Compound	Symmetry	observed	Functional	Result
In₂VBr₆	R3	-	HSE06 hybrid DFT	highest V on-site moment magnitude within atom-centered spheres 2.57 μB
Rb3TlMn2Cl9	P-3m1	-	HSE06 hybrid DFT	highest Mn on-site moment magnitude within atom-centered spheres 4.38 μB; highest Tl on-site moment magnitude within atom-centered spheres 0.24 μB
CsNbSeS2	P-1	-	HSE06 hybrid DFT	highest Nb on-site moment magnitude within atom-centered spheres 0.52 μB
Ba₂Fe₃F₁₀	P2₁/c	-	HSE06 hybrid DFT	highest Fe on-site moment magnitude within atom-centered spheres 3.46 μB
CaAg₄Br₈	R3̄m	-	HSE06 hybrid DFT	highest Br on-site moment magnitude within atom-centered spheres 0.34 μB; highest Ag on-site moment magnitude within atom-centered spheres 0.21 μB
LiCuInF₆	P4₂nm	-	HSE06 hybrid DFT	highest Cu on-site moment magnitude within atom-centered spheres 0.85 μB
TiTaO₄	I4₁md	-	HSE06 hybrid DFT	highest Ti on-site moment magnitude within atom-centered spheres 0.69 μB
Bi₄FeAl₇O₁₈	P2	-	HSE06 hybrid DFT	highest Fe on-site moment magnitude within atom-centered spheres 4.01 μB; highest O on-site moment magnitude within atom-centered spheres 0.11 μB
ε-LVOP	-	-	HSE06 hybrid DFT	highest V on-site moment magnitude within atom-centered spheres 0.73 μB
Ba₅GaIr₂O₁₁	Pnma	-	HSE06 hybrid DFT	highest Ir on-site moment magnitude within atom-centered spheres 0.58 μB; highest O on-site moment magnitude within atom-centered spheres 0.14 μB
Lu6IO12	R-3	-	HSE06 hybrid DFT	highest O on-site moment magnitude within atom-centered spheres 0.13 μB; highest I on-site moment magnitude within atom-centered spheres 0.11 μB
RbCo(SO4)2	P-1	-	HSE06 hybrid DFT	highest Co on-site moment magnitude within atom-centered spheres 3.14 μB
KCu2TiCl8	P-1	-	HSE06 hybrid DFT	highest Cu on-site moment magnitude within atom-centered spheres 0.36 μB
dicobalt titanate (Co₂TiO₄)	Imma	Co2TiO4 (alloy, Fd-3m): ordered moment = 2.11 μB (for Co, 1.6 K, neutron powder diffraction)	HSE06 hybrid DFT	highest Co on-site moment magnitude within atom-centered spheres 2.59 μB
HgNpVI6	P312	-	HSE06 hybrid DFT	highest Np on-site moment magnitude within atom-centered spheres 3.23 μB; highest V on-site moment magnitude within atom-centered spheres 2.66 μB
Rb₂CuCr₄O₁₄·2H₂O	P1̄	-	HSE06 hybrid DFT	highest Cu on-site moment magnitude within atom-centered spheres 0.78 μB
SrIrF6	Fm-3m	-	HSE06 hybrid DFT	highest Ir on-site moment magnitude within atom-centered spheres 0.54 μB
CaWBO₅	C2/c	-	HSE06 hybrid DFT	highest W on-site moment magnitude within atom-centered spheres 0.41 μB
LiPb2OsO6	P21/c	-	HSE06 hybrid DFT	highest Os on-site moment magnitude within atom-centered spheres 0.50 μB
perovskite YTiO₃	Pnma	ordered moment = 0.753 μB (for Ti, the component along the 7.6 Å axis, at 2 K, by neutron diffraction, on a powder)	HSE06 hybrid DFT	highest Ti on-site moment magnitude within atom-centered spheres 0.68 μB
potassium hyperoxide (KO₂)	C2/c	-	HSE06 hybrid DFT	highest O on-site moment magnitude within atom-centered spheres 0.32 μB
C₁₂H₈N₂O₉P₂VZn₂	P1̄	-	HSE06 hybrid DFT	highest V on-site moment magnitude within atom-centered spheres 0.70 μB
Rb₂MgMnCl₆	R3̄m	-	HSE06 hybrid DFT	highest Mn on-site moment magnitude within atom-centered spheres 4.48 μB
FeZr(PO₄)₃	Pna2₁	-	HSE06 hybrid DFT	highest Fe on-site moment magnitude within atom-centered spheres 4.06 μB; highest O on-site moment magnitude within atom-centered spheres 0.40 μB
WO₂F	C2/c	-	HSE06 hybrid DFT	highest W on-site moment magnitude within atom-centered spheres 0.42 μB
Na6BiF12	P-1	-	HSE06 hybrid DFT	highest F on-site moment magnitude within atom-centered spheres 0.48 μB
KRa₂Ni₂F₉	R3m	-	HSE06 hybrid DFT	highest Ni on-site moment magnitude within atom-centered spheres 1.74 μB
Ni₂(O₃)(SO₄)	Pmn2₁	-	HSE06 hybrid DFT	highest Ni on-site moment magnitude within atom-centered spheres 1.70 μB
Fe2WO6	Pbcn	-	HSE06 hybrid DFT	highest Fe on-site moment magnitude within atom-centered spheres 4.00 μB; highest O on-site moment magnitude within atom-centered spheres 0.14 μB
cobalt(III) phosphate (CoPO₄)	Pna2₁	CoPO4 (Pnma): ordered moment = 3.1 μB (for Co, neutron powder diffraction)	HSE06 hybrid DFT	highest Co on-site moment magnitude within atom-centered spheres 2.97 μB; highest O on-site moment magnitude within atom-centered spheres 0.14 μB
AgIrBr₂F₄	P1̄	-	HSE06 hybrid DFT	highest Ir on-site moment magnitude within atom-centered spheres 0.71 μB; highest Br on-site moment magnitude within atom-centered spheres 0.13 μB
Mo₃SeCl₇	P3m1	-	HSE06 hybrid DFT	highest Mo on-site moment magnitude within atom-centered spheres 2.15 μB